First-principles data

Formula, Symmetry, System, Theory, Remark, Mean atomic volume [A^3/atom], measured
In3Ga2P5, "R3m, rhombohedral", -0.75% uniaxial strain along [11-20], DFT (PBEsol), -, 23, -
copper indium sulfide (CuInS2), "R3m, rhombohedral", -, DFT (PBE), -, 20, CuInS2 (I-42d): volume = 21.20 Å³/atom (diffraction)
L10 FePd, P4/mmm, -, DFT (PBE), -, 14, -
NbTi3Si4, "Pmmm, orthorhombic", -, DFT (PBEsol), -, 14, -
TiTa6, "R-3, rhombohedral", +2.25% biaxial strain in the (0001) plane, PET-OMat-S (machine-learned potential), -, 18, -
InGaPAs, "Cm, monoclinic", -, PET-MAD-S 1.6 (machine-learned potential), -, 24, -
TaNbN2, "Imm2, orthorhombic", +1% uniaxial strain along [001], DFT (PBE), -, 11, -
LaNiGa2, "Cmmm, orthorhombic", +1.2% uniaxial strain along [010], DFT (PBE), -, 20, -
Ge4Si3, "R3m, rhombohedral", -1.2% biaxial strain in the (0001) plane, DFT (PBEsol), -, 21, -
Pb8Se7Te, "C2/m, monoclinic", -, DFT (PBEsol), -, 29, -
GeMnO3 ilmenite, -, -, DFT-LDA, not the ground state, 10, GeMnO3 (Pbca): volume = 12.07 Å³/atom (diffraction)
ruthenium monosilicide (RuSi), "P63/mmc, hexagonal", started as wurtzite, MACE-MPA-0 (machine-learned potential), -, 17, -
Cd3PbTe4, "Amm2, orthorhombic", -, PET-OMat-S (machine-learned potential), -, 39, -
trirutile iron(II) tantalate, -, no spin, DFT (PBEsol), -, 11, FeTa2O6 (P42/mnm): volume = 11.52 Å³/atom (diffraction)
T2-V5B2Si, -, -, DFT (r2SCAN), -, 11, volume = 11.38 Å³/atom (diffraction)
FeCoNi2, "Pmmm, orthorhombic", -, EAM (force field), -, 11, -